crystal, symmetry, system, functional, result, measured
LaNiO4, P-1, -, PBEsol+SOC, "density of states within about 0.2 eV of the Fermi level 0.524 states/eV per atom; largest spin moment on one atom 0.505 μB; largest orbital moment on one atom, in size 0.073 μB", -
Zr2RuIn, P4/mmm, on the lattice of Zr2FeIn, optB86b-vdW, density of states within about 0.2 eV of the Fermi level 0.834 states/eV per atom, -
MoSnTe₄, Cm, -, LDA, density of states within about 0.2 eV of the Fermi level 0.518 states/eV per atom; shear modulus (Hill average) 16.55 GPa; Young's modulus (Hill average) 44.22 GPa; Poisson's ratio (Hill average) 0.336; longitudinal speed of sound in a polycrystal 3.037 km/s; transverse speed of sound in a polycrystal 1.509 km/s, -
Pd₂NbCd, P4/mmm, -, HSE, density of states within about 0.2 eV of the Fermi level 0.386 states/eV per atom; mean Fermi velocity 6.472 10⁵ m/s; shear modulus (Hill average) 62.69 GPa; Young's modulus (Hill average) 165.7 GPa; elastic constant C11 266.1 GPa; elastic constant C12 81.06 GPa, -
WTi, Amm2, -, GGA-PBEsol, density of states within about 0.2 eV of the Fermi level 1.157 states/eV per atom, -
InGeTe₂, R3̄m, -1.5% biaxial strain in the (0001) plane, LDA, density of states within about 0.2 eV of the Fermi level 0.403 states/eV per atom; mean Fermi velocity 7.476 10⁵ m/s, -
CrTa₃, P4/mmm, on the lattice of Ta3W, LDA (VWN), density of states within about 0.2 eV of the Fermi level 1.406 states/eV per atom; mean Fermi velocity 4.317 10⁵ m/s; largest spin moment on one atom 0.000 μB, -
InPd₂Au, P4/mmm, -, r²SCAN, "density of states within about 0.2 eV of the Fermi level 0.186 states/eV per atom; mean Fermi velocity 6.420 10⁵ m/s; Drude plasma energy (mean over directions) 4.011 eV; Drude plasma energy (in the basal plane) 3.642 eV; Drude plasma energy (along c) 4.661 eV; resistivity times mean free path, ρλ (mean over directions) 24.29 10⁻¹⁶ Ω m²", -
cubic BaFeO3, Pm-3m, at 1.5 GPa, GGA-PBEsol, density of states within about 0.2 eV of the Fermi level 0.228 states/eV per atom; spin polarisation near the Fermi level -23.86 %; largest spin moment on one atom 2.743 μB, -
Y2ZrRh3, P-3m1, -, N12, density of states within about 0.2 eV of the Fermi level 0.664 states/eV per atom, -
TiSTe, R-3m, -, rev-vdW-DF2, density of states within about 0.2 eV of the Fermi level 0.437 states/eV per atom, -
Mg4IrPtIn2, P-6m2, -, rev-vdW-DF2, density of states within about 0.2 eV of the Fermi level 0.515 states/eV per atom, -
GaRh₂Mn, Fm3̄m, +0.75% uniaxial strain along [001], HSEsol, "density of states within about 0.2 eV of the Fermi level 0.282 states/eV per atom; spin polarisation near the Fermi level 12.77 %; largest spin moment on one atom 4.162 μB; energy relative to the unstrained cell 0.458 meV/atom; uniaxial stress, positive in tension 1.510 GPa", -
SnV₄B₂Se, P6̄m2, on the lattice of V4SnC2Se, HSE, density of states within about 0.2 eV of the Fermi level 0.403 states/eV per atom, -
Ba4Cu2Sb3P, Cm, -, HSE, density of states within about 0.2 eV of the Fermi level 0.425 states/eV per atom, -
Ir₅Cr, Cmmm, on the lattice of CrCu5, LDA, density of states within about 0.2 eV of the Fermi level 0.770 states/eV per atom, -
Mo₄RuNb, Cmmm, -, HISS, density of states within about 0.2 eV of the Fermi level 0.561 states/eV per atom, -
PtIrW₂, I4/mmm, -, vdW-DF-cx, density of states within about 0.2 eV of the Fermi level 0.597 states/eV per atom; mean Fermi velocity 5.166 10⁵ m/s; energy relative to the Pmm2 structure 49.60 meV/atom, -
Cu3Au-type Mn₃Ge, -, -2.4% uniaxial strain along [001], SCAN+rVV10, "density of states within about 0.2 eV of the Fermi level 0.824 states/eV per atom; mean Fermi velocity 1.566 10⁵ m/s; spin polarisation near the Fermi level -79.73 %; largest spin moment on one atom 2.343 μB; energy relative to the unstrained cell -16.00 meV/atom; uniaxial stress, positive in tension -0.388 GPa", "unstrained Mn3Ge (Pm-3m): ordered moment = 0.87 μB (powder, for Mn, saturation magnetisation per Mn)"
Sc₂S, P3̄m1, +3.6% uniaxial strain along [1-100], SCAN, density of states within about 0.2 eV of the Fermi level 1.012 states/eV per atom; mean Fermi velocity 2.426 10⁵ m/s, -
SnSi₄Ge₂C, Pm, +2% biaxial strain in the (001) plane, HSE, "density of states within about 0.2 eV of the Fermi level 0.064 states/eV per atom; energy relative to the unstrained cell 9.282 meV/atom; mean in-plane stress, positive in tension 3.733 GPa", -
GaRuLa₂Sb, P4/mmm, -, r²SCAN, density of states within about 0.2 eV of the Fermi level 0.376 states/eV per atom, -
InTe, Fm-3m, -1.2% biaxial strain in the (111) plane, TM, "density of states within about 0.2 eV of the Fermi level 0.463 states/eV per atom; mean Fermi velocity 9.832 10⁵ m/s; energy relative to the unstrained cell 1.456 meV/atom; mean in-plane stress, positive in tension -0.679 GPa", -
LaCuPb, P63mc, on the lattice of LaAgPb, optPBE-vdW, density of states within about 0.2 eV of the Fermi level 0.200 states/eV per atom, -
ordered Hf₁.₅Ti₀.₅Pd, P4mm, -, r²SCAN, density of states within about 0.2 eV of the Fermi level 0.637 states/eV per atom, -
In₂Ni, Fm3̄m, "+2% biaxial strain in the (001) plane, other dimensions held", GGA-PBEsol, "density of states within about 0.2 eV of the Fermi level 0.458 states/eV per atom; mean Fermi velocity 9.423 10⁵ m/s; energy relative to the unstrained cell 9.947 meV/atom; mean in-plane stress, positive in tension 3.877 GPa", -
AlAu, P2₁3, -, r²SCAN+SOC, density of states within about 0.2 eV of the Fermi level 0.169 states/eV per atom, -
IrV, Cmcm, -, OFR2, density of states within about 0.2 eV of the Fermi level 0.568 states/eV per atom, -
V₄WMn, F4̄3m, -, OFR2, density of states within about 0.2 eV of the Fermi level 0.813 states/eV per atom; spin polarisation near the Fermi level 66.67 %; largest spin moment on one atom 2.927 μB, -
Cu₂SrMg, P6₃/mmc, -, GGA-PBEsol, density of states within about 0.2 eV of the Fermi level 0.463 states/eV per atom; shear modulus (Hill average) 17.81 GPa; Young's modulus (Hill average) 46.92 GPa; elastic constant C11 83.13 GPa; elastic constant C12 53.12 GPa; elastic constant C13 17.78 GPa, -
Mo₃TaCN, Cm, -, optB88-vdW, density of states within about 0.2 eV of the Fermi level 0.570 states/eV per atom, -
Pd₃TeSe₅, R3, -, rVV10, density of states within about 0.2 eV of the Fermi level 0.455 states/eV per atom, -